Computed values

Calculations on ordered AsSbSe0.5Te2.5 (space group Cm, No. 8) with PBE+D3(BJ) yield a mean atomic volume of 28.4 Å^3/atom.
Calculations on ordered GeZr0.5Ti0.5O3 (space group Pmm2, No. 25) with HSE03 yield a calculated band gap of 2.26 eV.
With GGA-PBEsol, we obtain for CsCuBr3 (space group P63/mmc, No. 194) a mean atomic volume of 28.7 Å^3/atom. Experiment gives CsCuBr3 (C2221) a volume of 30.98 Å³/atom (diffraction).
With GGA-PBEsol, we obtain for ZrBeSi (space group P63/mmc, No. 194) (-2% biaxial strain parallel to (11-20)) a mean in-plane stress (negative in compression) of -7.333 GPa.
Calculations on Zr2TiO6 (space group P-3m1, No. 164) with MACE-MPA-0 (machine-learned potential) yield a mean atomic volume of 10.8 Å^3/atom.
With PBE+U, we obtain for Gd3Ag4Si6 (space group I4/mmm, No. 139) a lattice parameter a of 4.098 Å and a length of lattice vector c of 30.15 Å.
Calculations on KTiAsCl2 (space group P-6m2) with GGA-PBE yield a heat of formation of -1.22 eV/atom.
With GGA-PBE, we obtain for NiPdAl2 (space group P21/m, No. 11) a density of 6.671 g cm⁻³, a mean NN distance of 2.467 Å, a lattice parameter a of 5.187 Å, a lattice parameter b of 3.992 Å, a length of lattice vector c of 5.525 Å and a β (conventional cell) of 107.6 deg.
Calculations on Zr2VN3 (space group Immm, No. 71) with GGA-PBE yield a magnetic moment per atom of 0.24 μB per atom.
With GGA-PBEsol, we obtain for L10 NiPt (space group P4/mmm) (spins alternating (001) planes) a lattice parameter a of 2.686 Å, a length of lattice vector c of 3.531 Å, a density of 16.55 g cm⁻³ and a mean NN distance of 2.593 Å.
With r²SCAN, we obtain for ordered Ga0.25Al0.75S (space group I-42m, No. 121) (pressure: 7.5 GPa) a mean atomic volume of 17.9 Å^3/atom.
Calculations on a 2D slab of BiGaSe2Te with HSE06@PBE yield a calculated band gap of 0.73 eV.